Formula  Symmetry  Case  Functional  Remark  Result  experiment
KInTe2  I4/mcm  -  GGA-PBEsol  -  mean atomic volume 33.0 Å³ per atom  volume = 33.78 Å³/atom (296 K, diffraction)
SiGe3  P-4m2  -  PET-MAD-S 1.6 (machine-learned potential)  -  mean atomic volume 22.1 Å³ per atom  -
ordered Sn0.5Ge0.5S0.5Se1.5  -  isolated sheet  r²SCAN  doubtful  E_vac − E_CBM 5.53 eV  -
Hf2TiVSi8  Cm  -  GGA-PBEsol  -  DOS within ~0.4 eV of EF 0.399 states/eV per atom  -
Nb5V2  C2/m  -  PET-OMat-S (machine-learned potential)  -  formation energy per atom 0.06 eV per atom  -
TaSiC2  -  (11-20)-cut slab, ~10 Å thick, indexed on the ordered crystal's axes  GGA-PBEsol  -  electron work function 4.08 eV  -
CdMgTe2  P3m1  (11-20) surface, 4.6 Å film  r²SCAN  -  calculated Eg 2.98 eV  -
rhombohedral ordered PbTe0.5S0.5  R-3m  (11-20) face, 6.5 Å thin film  PET-OMAD-S (machine-learned potential)  -  surface energy 0.56 J/m^2  -
3C-AlN  -  (110) face, 6.2 Å thin film  GGA-PBE  -  E_vac − E_CBM 3.27 eV  AlN (P63mc): electron affinity = 1.9 eV
Al2CTe  -  (11-20)-cut slab, ca. 7 Å thick, in the ordered crystal's own setting, outermost Te sites occupied by Se  GLLB-SC  -  calculated minimum vertical band gap 2.439 eV  -
trirutile MgTa2O6  -  (001) face, 4.6 Å thin film  HSE06@PBE  -  E_vac − E_CBM 5.05 eV  -
cubic PbSiO3  Pm-3m  neutral vacancy on the oxygen sublattice (VO), 40-atom cell, chemical potentials of the pure elements  SevenNet-0 (machine-learned potential)  -  formation enthalpy 4.09 eV  -
AgNO2  Imm2  sheet, 1 layer  PBE+D3(BJ)  -  average nearest-neighbor distance ⟨dNN⟩ 1.474 Å; thickness t measured between outermost atomic centres 2.146 Å; length of lattice vector a 3.207 Å; lattice constant b 4.921 Å  -
monoclinic ordered HfS0.5SeTe0.5  Pm  isolated sheet, layer count 2  PBE+D3(BJ)  -  cleaving energy 0.42 J/m^2  -
B4PN3  -  isolated sheet  HSE  -  valence band maximum below the vacuum level 5.73 eV  -
2H-WTe2  P63/mmc  sheet, 3 layers  rev-vdW-DF2  -  average nearest-neighbor distance ⟨dNN⟩ 2.742 Å; thickness t measured between outermost atomic centres 17.78 Å; mean interlayer spacing ⟨d⟩ 7.068 Å  -